compound	space group	experiment	functional	r2SCAN band gap before spin-orbit correction [eV]
C8N2F4	#19	-	r2SCAN	3.39
Y2Hf2O5S2	#139	-	r2SCAN	2.98
Na5AcO4	C2/m	-	r2SCAN	2.71
cesium rubidium gallium chloride (CsRbGa2Cl8)	#148	-	r2SCAN	5.36
sodium barium silver antimonide (Na2BaAg2Sb2)	#166	-	r2SCAN	0.09
AuOF	#148	-	r2SCAN	1.90
Tl2Cd2UO6	C2/m	-	r2SCAN	1.53
potassium yttrium copper sulfide (KY2CuS4)	#63	-	r2SCAN	1.19
Ac3PaP2N8	#164	-	r2SCAN	1.91
intermetallic BaMg5Bi4	#164	-	r2SCAN	0.57
radium yttrium fluoride (RaY2F8)	#12	-	r2SCAN	7.91
C9H11NOS	#2	-	r2SCAN	3.52
RbNTeO3F4	#2	-	r2SCAN	4.07
bismuth rhodium sulfide (BiRhS)	#198	-	r2SCAN	0.59
copper aluminum tin selenide (CuAlSnSe4)	#74	CuAlSnSe4 (tetragonal): band gap = 1.9 eV	r2SCAN	0.31
potassium strontium tin selenide (K2SrSnSe4)	#121	-	r2SCAN	2.27
Ca3In2As4	C2/c	-	r2SCAN	1.15
C26H20N6	P-1	-	r2SCAN	1.10
potassium zinc fluoride (K3ZnF5)	#140	-	r2SCAN	5.10
löllingite-type RuAs2	-	band gap = 0.8 eV (powder, 300 K, optical reflectance)	r2SCAN	0.57
C30H18F4	P-1	-	r2SCAN	1.55
cesium indium gallium chloride (CsInGa2Cl8)	#147	-	r2SCAN	3.88
Rb2YAcO4	P2/m	-	r2SCAN	3.26
Li3BS3	Pnma	-	r2SCAN	3.47